{"compound": "SnGeO4", "space_group": "Pmn21", "system": "+2% uniaxial strain along [100]", "method": "rigid-ion Morse (force field)", "average volume per atom [Å³/atom]": 10.7}
{"compound": "PdCuSn8", "space_group": "C222", "system": "-1.2% uniaxial strain along [100]", "method": "MACE-MPA-0 (machine-learned potential)", "average volume per atom [Å³/atom]": 24.6}
{"compound": "W3MoO12", "space_group": "Cm", "system": "at 5 GPa", "method": "PET-OMat-S (machine-learned potential)", "average volume per atom [Å³/atom]": 14.0}
{"compound": "ordered ZnS0.5Te0.5", "space_group": "P3m1", "method": "PET-OMat-S (machine-learned potential)", "average volume per atom [Å³/atom]": 24.8}
{"compound": "AuAgZn2", "space_group": "Fm-3m", "method": "vdW-DF-cx", "average volume per atom [Å³/atom]": 15.3, "experiment": "volume 15.60 Å³/atom (diffraction)"}
{"compound": "CdHg2ZnS4", "space_group": "Cm", "method": "DFT-PBEsol", "average volume per atom [Å³/atom]": 23.8}
{"compound": "PdNi", "space_group": "R-3m", "method": "DFT (LDA)", "average volume per atom [Å³/atom]": 12.4}
{"compound": "Zr2Mo5CrN8", "space_group": "P2/m", "system": "at 9 GPa", "method": "vdW-DF2", "average volume per atom [Å³/atom]": 10.8}
{"compound": "TiCo2Al2", "space_group": "I4/mmm", "system": "-1% biaxial strain in the (001) plane", "method": "DFT-PBE", "average volume per atom [Å³/atom]": 13.3}
{"compound": "orthorhombic SiSe2", "method": "optB88-vdW", "average volume per atom [Å³/atom]": 28.6, "experiment": "volume 28.25 Å³/atom (diffraction)"}
{"compound": "In3GaTeSe3", "space_group": "P3m1", "system": "+2.4% biaxial strain in the (0001) plane", "method": "PET-OMat-S+D3(BJ) (machine-learned potential)", "average volume per atom [Å³/atom]": 30.6}
{"compound": "Hg", "space_group": "P6/mmm", "method": "MACE-MPA-0 (machine-learned potential)", "average volume per atom [Å³/atom]": 30.1, "experiment": "Hg (P21/c): volume 45.13 Å³/atom (diffraction)"}
{"compound": "ordered NiSi0.25Ge0.75", "space_group": "Pmn21", "method": "DFT (r2SCAN)", "average volume per atom [Å³/atom]": 12.9}
{"compound": "La6ZnSnC2", "space_group": "P4/mmm", "method": "DFT-PBEsol", "average volume per atom [Å³/atom]": 27.0}
{"compound": "Ru2CoNiSi8", "space_group": "Cm", "system": "-1% uniaxial strain along [001]", "method": "DFT (r2SCAN)", "average volume per atom [Å³/atom]": 13.5}
{"compound": "hcp Al", "space_group": "P63/mmc", "method": "PET-OMat-S (machine-learned potential)", "average volume per atom [Å³/atom]": 16.5, "experiment": "Al (Fm-3m): volume 16.41 Å³/atom (diffraction)"}
{"compound": "TiNb4VN6", "space_group": "Pmm2", "system": "at 12 GPa", "method": "DFT (r2SCAN)", "average volume per atom [Å³/atom]": 9.9}
{"compound": "ordered Si0.5Ge0.5O2", "space_group": "P21/c", "system": "+2.25% biaxial strain in the (001) plane", "method": "PET-OMat-S (machine-learned potential)", "average volume per atom [Å³/atom]": 9.2}
{"compound": "BiFeS3", "space_group": "R3m", "method": "DFT-PBEsol", "average volume per atom [Å³/atom]": 19.8}
{"compound": "TiSnS4", "space_group": "P-3m1", "method": "PBE+D3(BJ)", "average volume per atom [Å³/atom]": 20.5}
{"compound": "BaTiO3", "space_group": "Amm2", "method": "DFT-PBE", "average volume per atom [Å³/atom]": 13.5, "experiment": "volume 12.85 Å³/atom (diffraction)"}
{"compound": "Ta5NbN6", "space_group": "Cm", "system": "+3% uniaxial strain along [100]", "method": "DFT (r2SCAN)", "average volume per atom [Å³/atom]": 11.6}
{"compound": "simple cubic Bi", "method": "DFT (LDA)", "average volume per atom [Å³/atom]": 33.1, "experiment": "Bi (R-3m): volume 35.38 Å³/atom (diffraction)"}
{"compound": "AgInBi", "space_group": "Imm2", "method": "DFT (r2SCAN)", "average volume per atom [Å³/atom]": 25.1}